DFT results

According to TPSS, Al3AgTi2 (Cmmm, orthorhombic) (ε_biax = +1.5% in the (010) plane, all other strains zero) has an average DOS within approximately ±0.2 eV of the Fermi level of 0.514 states/eV per atom.
According to optB86b-vdW+U, GdIrSi3 (I4mm) has a volume per atom of 17 Å^3/atom.
At the PBEsol+SOC level, InZnY2 (P4/mmm, tetragonal) shows a computed VBM–CBM gap of 0.0 eV.
According to rVV10, AsSeCl (C2/m) (at 4 GPa) has a maximum distance from Se to its first-shell neighbors of 2.579 Å and a change in cell volume of -9.634 %.
At the DSH level, PbBrI (P21/m) (+1% biaxial strain in the (100) plane) shows a computed lowest direct bandgap of 3.860 eV.
At the LDA level, Sn4Te4SSe3 (Cm, monoclinic) shows an average DOS within approximately ±0.4 eV of the Fermi level of 0.555 states/eV per atom.
At the r2SCAN+D3(BJ) level, AsF4 (P1, triclinic) shows a volume per atom of 14 Å^3/atom.
At the rSCAN level, B20 RuGe (remark: doubtful: it includes the strain energy of another functional's geometry) shows a ΔH_f of -0.3 eV atom⁻¹.
At the HSE06 level, Zn2Zr7HfMg2 (I4mm, tetragonal) (+2% strain applied along the [001] axis) shows a computed VBM–CBM gap of 0.0 eV.
According to SevenNet-l3i5 (machine-learned potential), RbNa2H2F (I4/mmm) has a ΔH_f of -0.9 eV atom⁻¹.
According to PBEsol+DMFT, WV3S8 (P-6m2) has a computed VBM–CBM gap of 0.0 eV.
According to r2SCAN+SOC, MgCu2SnSe3Te (Cm) has a computed VBM–CBM gap of 0.2 eV.
At the PET-OMat-S (machine-learned potential) level, CuW5 (Cmmm, orthorhombic) shows a volume per atom of 16 Å^3/atom.
According to r2SCAN+rVV10, ZrCs2Cl6 (P-3m1, trigonal) has a volume per atom of 30 Å^3/atom. In experiments on ZrCs2Cl6 (Fm-3m), the volume is 31.31 Å³/atom (diffraction).
According to AM05, VAu (P4/nmm) (on the lattice of TiAu) has a computed VBM–CBM gap of 0.0 eV.
At the PBEsol level, CrAs2 (Pnnm, orthorhombic) (remark: not the ground state) shows a calculated density of 6.688 g/cm³, an average distance from each atom to its closest neighbor of 2.443 Å, a lattice parameter a of 5.361 Å, a cell length b of 6.211 Å, a lattice constant c of 3.010 Å and a mean Cr-site bond distance (CN = 6) of 2.455 Å.
At the PBEsol level, InNbO4 (F-43m) (remark: without LO-TO splitting) shows a top zone-centre optical mode of 976 cm⁻¹. Experimentally, InNbO4 (P2/c) has a highest zone-centre phonon of 817 cm⁻¹ (powder, Raman spectroscopy).
At the HSE06 level, GaV4Ge (P4/mmm, tetragonal) (under biaxial strain of +2% in the (001) plane) shows a volume per atom of 14 Å^3/atom.
At the PET-OMat-S (machine-learned potential) level, Ba2P (Fm-3m) shows a ΔH_f of -0.8 eV atom⁻¹.
According to PET-OMat-S (machine-learned potential), TiMoSi3C5 (P3m1, trigonal) has a volume per atom of 12 Å^3/atom.
According to rVV10, SnHfSe2Te2 (P-3m1, trigonal) (-2.4% strain applied along the [0001] axis) has a computed VBM–CBM gap of 0.0 eV.
At the DD-RSH-CAM level, Al3BP3As (Pmm2, orthorhombic) (ε_biax = +1.5% in the (001) plane, all other strains zero) shows a computed lowest direct bandgap of 1.637 eV.
At the HSE06 level, Ta2TiBaO8 (P-3m1, trigonal) shows a computed lowest direct bandgap of 4.719 eV.
According to PBEsol, ZnSiBi2 (I-42d) (remark: without LO-TO splitting) has a top zone-centre optical mode of 301 cm⁻¹.